Benchmark for InGaS3 (P61)

### Lattice constant c
| source | value | notes |
|---|---|---|
| HSE06 | 18.14 Å | calculated |
| r2SCAN | 18.06 Å | calculated |
| expt. | 17.929 Å | single crystal, 100 K, single-crystal X-ray diffraction |

### Band gap
| source | value | notes |
|---|---|---|
| B1WC | 3.17 eV | calculated |
| HSE06 | 3.21 eV | calculated |
| M08-SO | 5.20 eV | calculated |
| r2SCAN | 2.65 eV | calculated |
| mBJ | 3.34 eV | calculated |
| WC | 2.04 eV | calculated |
| TPSS | 2.37 eV | calculated |
| r²SCANh | 3.25 eV | calculated |
| G₀W₀@r²SCAN, by G0W0, as the ionisation rates use it | 3.54 eV | calculated |
| r²SCAN+rVV10 | 2.60 eV | calculated |
| DD-r²SCANH with spin-orbit coupling | 3.71 eV | calculated |
| HSE12s | 3.30 eV | calculated |
| PBEsol | 2.05 eV | calculated |
| evGW0 | 3.66 eV | calculated |
| expt. | 2.73 eV | imaging spectroscopic ellipsometry |

### Lattice constant a
| source | value | notes |
|---|---|---|
| HSE06 | 6.789 Å | calculated |
| r2SCAN | 6.769 Å | calculated |
| expt. | 6.6 Å | hexagonal, single crystal, 100 K, single-crystal X-ray diffraction |
| expt. | 6.631 Å | single crystal, 100 K, single-crystal X-ray diffraction |